Crystal; Space group; Case; Theory; Remark; Formation energy from the elements [eV atom⁻¹]; experimental value
HfS4Ti; P3m1; -; rev-vdW-DF2; -; -1.57; -
Co7Fe2Ni; P3m1; -; DFT (PBEsol); doubtful: it includes the strain energy of another functional's geometry; 0.05; -
MoS2Se2W; P-6m2; -; r2SCAN meta-GGA; doubtful: it includes the strain energy of another functional's geometry; -0.79; -
AgHg2InSe4; Cm; -; WC; doubtful: it includes the strain energy of another functional's geometry; -0.29; -
B4Fe3Os; Pm; -; DFT (PBE); -; -0.26; -
AlBN2; P-6m2; -; PET-OMat-S (machine-learned potential); doubtful: it includes the strain energy of another functional's geometry; -0.48; -
Co5Fe3Pt8; Amm2; -; PET-OMat-S (machine-learned potential); -; -0.15; -
HfMoO5; C2/m; Cm order with 86% unlike pairs; DFT (PBEsol); -; -2.58; -
Hg2S3Si2Te3; C2/m; -; PET-OMAD-S (machine-learned potential); doubtful: it includes the strain energy of another functional's geometry; -0.06; -
In2AlN2As; P3m1; -; DFT (PBEsol); -; -0.13; -
Ag4CuInSn2; Pm; -; r2SCAN meta-GGA; -; 0.08; -
Hf2MgO5; Cmcm; -; MACE-MPA-0 (machine-learned potential); -; -3.48; -
hexagonal CdTe; -; -; PET-OMat-S (machine-learned potential); -; -0.46; CdTe (ZnS type, F-43m): formation enthalpy -24.33 kcal/mol (298 K)
Cd3MgO6Zn2; P31m; -; DFT (PBEsol); -; -1.40; -
O4TiZr; P-4m2; -; DFT-LDA; doubtful: it includes the strain energy of another functional's geometry; -3.50; O4TiZr (Pbcn): formation enthalpy -2024.1 kJ/mol (298 K)
AlBSb2; P-3m1; -; DFT (PBEsol); doubtful: it includes the strain energy of another functional's geometry; 0.35; -
CPbSnTi; P3m1; -; SCAN; doubtful: it includes the strain energy of another functional's geometry; 0.47; -
Cu2ZnSnS4; I-42m; -; revPBE+D3(BJ); -; -0.52; Cu2ZnSnS4 (I-4): formation enthalpy -468 kJ/mol (at 298 K, by reaction calorimetry from simple sulphides)
La2O6TiY; P3m1; -; DFT (PBE); doubtful: it includes the strain energy of another functional's geometry; -3.22; -
PbSn4S5; I4/mmm; -; DFT (PBEsol); -; -0.47; -
Sc2In3GaN6; P4mm; -; revPBE; doubtful: it includes the strain energy of another functional's geometry; -0.49; -
ZrTi3Si3Ge; Pm; -; DFT (PBEsol); -; -0.82; -
In2GaAl3N6; P31c; -; PET-MAD-S 1.6+D3(BJ) (machine-learned potential); -; -0.94; -
Zr2SnMoSe8; P2/m; -; rVV10; -; -0.79; -